Simulation summary

Q: What does r²SCAN give for RbTlInNbTe4 in I222 (remark: without LO-TO splitting)?
A: The highest Γ-point phonon frequency is 268 cm-1.

Task: estimate the BEEF-vdW result for MgPt3Se8 in R-3m (remark: without LO-TO splitting).
Answer: highest Γ-point phonon frequency 243 cm-1

Task: estimate the GGA-PBEsol result for BaTiN2 in P4/nmm (remark: without LO-TO splitting).
Answer: highest Γ-point phonon frequency 786 cm-1

Q: What does GGA-PBEsol give for NaSr2LaSe4 in P2/m (-1.5% equibiaxial strain in (001), other strain components zero) (remark: without LO-TO splitting)?
A: The highest Γ-point phonon frequency is 185 cm-1.

Task: estimate the r²SCAN result for V2Co in I4/mcm (remark: without LO-TO splitting).
Answer: highest Γ-point phonon frequency 379 cm-1

Q: What does GGA-PBEsol give for MnGa in Cmcm ([100], [010] shear strain component = +1.2%) (remark: without LO-TO splitting)?
A: The highest Γ-point phonon frequency is 296 cm-1.

Task: estimate the GGA-PBEsol result for Zr2Ta2SiGe in Imma (-1% biaxial strain in the (001) plane) (remark: without LO-TO splitting).
Answer: highest Γ-point phonon frequency 352 cm-1

Task: estimate the MACE-MPA-0 (machine-learned potential) result for Sc3ZnGa3Ge2 in P-62m (remark: without LO-TO splitting).
Answer: highest Γ-point phonon frequency 239 cm-1

Q: What does GGA-PBEsol give for Al2At3 in I41/amd (in the Tl2At3 lattice) (remark: without LO-TO splitting)?
A: The highest Γ-point phonon frequency is 111 cm-1.

Task: estimate the r²SCAN result for Ga2Al3N3P2 in R3m (remark: without LO-TO splitting).
Answer: highest Γ-point phonon frequency 734 cm-1

Task: estimate the r2SCAN+D3(BJ) result for MgTiF6 in Fm-3m (remark: without LO-TO splitting).
Answer: highest Γ-point phonon frequency 687 cm-1

Task: estimate the r²SCAN result for NbCu2 in Immm (on the lattice of NbNi2) (remark: without LO-TO splitting).
Answer: highest Γ-point phonon frequency 283 cm-1

Task: estimate the MACE-MPA-0+D3(BJ) (machine-learned potential) result for YBiO2I2 in P4mm ((001) in-plane biaxial strain of +2%) (remark: without LO-TO splitting).
Answer: highest Γ-point phonon frequency 454 cm-1

Q: What does HSE give for Pt4GeSi in P4/mmm (remark: without LO-TO splitting)?
A: The highest Γ-point phonon frequency is 388 cm-1.

Task: estimate the PET-OMat-S (machine-learned potential) result for ZnHg2SSe2 in Cmc21 (remark: without LO-TO splitting).
Answer: highest Γ-point phonon frequency 281 cm-1

Task: estimate the DFT-LDA result for P2Se in P21/m ((001) in-plane biaxial strain of +0.75%) (remark: without LO-TO splitting).
Answer: highest Γ-point phonon frequency 449 cm-1

Task: estimate the EAM (force field) result for full-Heusler Co2FeAl (+0.75% axial strain in the [111] direction) (remark: without LO-TO splitting).
Answer: highest Γ-point phonon frequency 341 cm-1

Q: What does GGA-PBEsol give for polar orthorhombic ZrO2 ([001], [010] shear strain component = +1.2%) (remark: without LO-TO splitting)?
A: The highest Γ-point phonon frequency is 711 cm-1.
In the lab, unstrained ZrO2 (monoclinic, P21/c) shows a highest zone-centre phonon of 757 cm⁻¹ (highest Raman-active mode, Raman spectroscopy).

Q: What does SevenNet-0 (machine-learned potential) give for ilmenite CdSnO3 in R-3 (remark: without LO-TO splitting)?
A: The highest Γ-point phonon frequency is 566 cm-1.

Q: What does CHGNet 0.3.0 (machine-learned potential) give for B1 InP ((110) in-plane biaxial strain of -1%) (remark: without LO-TO splitting)?
A: The highest Γ-point phonon frequency is 22 cm-1.
Experiment gives unstrained InP (zinc blende (B3), F-43m) a highest zone-centre phonon of 306.9 cm⁻¹ (confocal micro-Raman).

Task: estimate the PET-OMat-S (machine-learned potential) result for WFe4 in I4/mmm (remark: without LO-TO splitting).
Answer: highest Γ-point phonon frequency 286 cm-1

Q: What does GGA-PBEsol give for HfGeO4 in Pmn21 (in the HfZrO4 lattice) (remark: without LO-TO splitting)?
A: The highest Γ-point phonon frequency is 827 cm-1.

Q: What does EAM (force field) give for AlPtCu4 in F-43m (remark: without LO-TO splitting)?
A: The highest Γ-point phonon frequency is 402 cm-1.

Q: What does HSE give for NbPtZn in P-6m2 (remark: without LO-TO splitting)?
A: The highest Γ-point phonon frequency is 239 cm-1.

Task: estimate the SevenNet-l3i5 (machine-learned potential) result for ZrGeSb in P4/nmm (remark: without LO-TO splitting).
Answer: highest Γ-point phonon frequency 172 cm-1

Q: What does DFT-LDA give for Mg2HgPb in Fm-3m (remark: without LO-TO splitting)?
A: The highest Γ-point phonon frequency is 168 cm-1.

Q: What does PBEsol+D3(BJ) give for CdO in Fm-3m (+2.4% biaxial strain in the (001) plane) (remark: without LO-TO splitting)?
A: The highest Γ-point phonon frequency is 337 cm-1.
In the lab, unstrained CdO (rocksalt, Fm-3m) shows a highest zone-centre phonon of 262 cm⁻¹ (infrared measurements).

Q: What does HSE give for ScPb in Cmcm (remark: without LO-TO splitting)?
A: The highest Γ-point phonon frequency is 208 cm-1.

Task: estimate the HSE result for ScAu2Sn in P4/mmm (remark: without LO-TO splitting).
Answer: highest Γ-point phonon frequency 215 cm-1

Task: estimate the PET-OMat-S (machine-learned potential) result for Ag3SbO4 in P-43n (remark: without LO-TO splitting).
Answer: highest Γ-point phonon frequency 637 cm-1

Task: estimate the HSE result for LaPd2 in Fd-3m (remark: without LO-TO splitting).
Answer: highest Γ-point phonon frequency 226 cm-1

Q: What does r²SCAN give for Hf2GeN in P63/mmc (remark: without LO-TO splitting)?
A: The highest Γ-point phonon frequency is 523 cm-1.